According to HSE, CaNb2O6 (space group C2/m) has a calculated E_gap of 5.36 eV. At the r²SCAN level, RbYS2 (space group R-3m) shows a calculated smallest direct gap of 3.352 eV. According to SCAN, MoWFe6Si4 (space group I4/mmm) has a calculated E_gap of 0.00 eV. At the optB86b-vdW level, PdSb2 (space group Pnnm) (-2.4% uniaxial deformation along [010]) shows a density of electronic states g(E) within roughly 0.2 eV on either side of the Fermi level of 0.381 states/eV per atom, a strain energy per atom of 5.478 meV per atom and a uniaxial stress (+ tensile, − compressive) of -3.123 GPa. At the DFT-LDA level, Sn2SiGe3 (space group Cm) shows a lowest zone-center optical phonon frequency (negative if imaginary) of 64.96 cm^-1. According to HISS+SOC, Pb5Se4Te (space group R-3m) (-1% biaxial strain in the (0001) plane) (remark: doubtful: the gap is so narrow that the bands may be crossed or inverted) has a calculated E_gap of 0.04 eV. According to r²SCAN+D3(BJ), ScNbGa (space group P4/nmm) has a formation energy from the elements of -0.51 eV per atom. According to HSE, Cs4SiGeS6 (space group Cm) has a calculated smallest direct gap of 3.673 eV. At the PET-OMAD-S (machine-learned potential) level, HfTi2GeO8 (space group C2/m) shows a mean atomic volume of 10.6 A^3/atom. According to SevenNet-l3i5 (machine-learned potential), Cd3In3P3Se2S (space group Cm) has a mean atomic volume of 27.7 A^3/atom. Experiment gives ZnTe (F-43m) a volume of 28.08 Å³/atom (diffraction). At the rMS-RPBEl level, ZnTe (space group F-43m) shows a mean atomic volume of 29.2 A^3/atom. At the HSE level, La4P3Sb (space group Cmmm) (in the Y4P3Sb lattice) shows a density of electronic states g(E) within roughly 0.2 eV on either side of the Fermi level of 0.090 states/eV per atom.